DFT results

NaLiS (No. 129)
functional: r2SCAN+rVV10
volume: 17 Å³/atom

YFe4B4 (No. 86)
functional: r2SCAN
volume: 11 Å³/atom

NaCrTiO4 (No. 11)
functional: r2SCAN+U
volume: 12 Å³/atom

Mg2Ni4GeO8 (I4/mmm)
functional: r2SCAN+U
volume: 10 Å³/atom

LaSc(BO3)2 (No. 167)
functional: r2SCAN
volume: 12 Å³/atom

Gd2Ir3Ga (No. 166)
functional: r2SCAN
volume: 18 Å³/atom

NiFeF6 (P4/m)
functional: r2SCAN+U
volume: 13 Å³/atom

IrSi3P3 (No. 160)
functional: r2SCAN
volume: 17 Å³/atom

Ag2IrO2(AsO4) (P-1)
functional: r2SCAN
volume: 13 Å³/atom

KAgAc2Se4 (No. 166)
functional: r2SCAN
volume: 31 Å³/atom

monoclinic NaMnO2
functional: r2SCAN
volume: 11 Å³/atom
observed: volume = 10.70 Å³/atom (diffraction)

CaRuGe (P4/nmm)
functional: r2SCAN
volume: 21 Å³/atom

TlBiF4 (No. 11)
functional: r2SCAN
volume: 16 Å³/atom

NaGd(CN2)2 (No. 166)
functional: r2SCAN
volume: 15 Å³/atom

Hf2ReTc3 (No. 166)
functional: r2SCAN
volume: 17 Å³/atom

ordered W0.5Mo0.5O3 (No. 1), non-spin-polarized
functional: r2SCAN
volume: 13 Å³/atom

La2MgAs2I2 (No. 166)
functional: PBE
volume: 35 Å³/atom

A15 V3Sb (No. 223)
functional: LDA
volume: 14 Å³/atom
observed: volume = 14.71 Å³/atom (diffraction)

Mn2Ge3O8 (No. 186)
functional: r2SCAN+U+rVV10
volume: 11 Å³/atom

Tl4MoO5 (No. 159)
functional: r2SCAN
volume: 26 Å³/atom

Au3Pb2P2 (R-3m)
functional: r2SCAN
volume: 24 Å³/atom

Fe3AlO4(OH)4 (No. 6)
functional: r2SCAN+U
volume: 8 Å³/atom

Li8SnB (No. 166)
functional: r2SCAN
volume: 15 Å³/atom

GdIr4B (No. 191)
functional: r2SCAN
volume: 15 Å³/atom